| Formula | Symmetry | Theory | Result | expt. |
|---|---|---|---|---|
| cubic perovskite TiSrO₃ | - | PBE | calculated bandgap energy 1.83 eV | band gap = 3.2 eV (bulk) |
| cubic Laves phase Ir₂La | - | revPBE | volume per atom 19.6 Å³ per atom | volume = 18.92 Å³/atom (diffraction) |
| zinc-blende GaP | #216 | B3LYP | highest vibrational frequency at Γ including longitudinal-transverse optical splitting 390 cm-1; LO phonon frequency at Γ 390 cm-1 | zone-centre LO phonon = 402 cm⁻¹ (300 K) |
| NaCl-type BaSe | - | r²SCAN | frequency of the q = 0 transverse optical mode 107 cm-1 | zone-centre TO phonon = 100 cm⁻¹ |